Benchmark for HoCuS2 (Pnma)

### Volume
| source | value | notes |
|---|---|---|
| lab | 20.76 Å³/atom | diffraction |
| r2SCAN+rVV10 | 20.09 Å³/atom | calculated |
| r2SCAN meta-GGA | 20.36 Å³/atom | calculated |